DFT results

Al3P2As (space group P3m1)
functional: GFN1-xTB (tight binding)
elastic constant C44: 29.79 GPa

Mg-Au-Cu compound Mg6AuCu (space group P4/mmm)
functional: PET-OMat-S (machine-learned potential)
elastic constant C44: 37.19 GPa

CaMgGe (calcium magnesium germanide) (space group F-43m)
functional: PBE+D3
elastic constant C44: 22.51 GPa
Hill-averaged Poisson ratio: 0.214
longitudinal wave velocity of the polycrystalline aggregate: 5.096 km s⁻¹
transverse sound velocity v_t of the polycrystalline aggregate: 3.073 km s⁻¹
Debye temperature Θ_D from the average sound velocity: 343.6 K

3C-elemental silver
functional: DFT-LDA
elastic constant C44: 64.51 GPa
Hill-averaged Poisson ratio: 0.367
longitudinal wave velocity of the polycrystalline aggregate: 4.128 km s⁻¹
transverse sound velocity v_t of the polycrystalline aggregate: 1.892 km s⁻¹
Debye temperature Θ_D from the average sound velocity: 250.9 K
experiment: C44 = 45.5 GPa (cubic, single crystal, 298 K, adiabatic), Poisson's ratio = 0.38 (fcc), longitudinal speed of sound = 3.83 km/s, transverse speed of sound = 1.61 km/s (polycrystal, 295 K), Debye temperature = 215 K (representative value)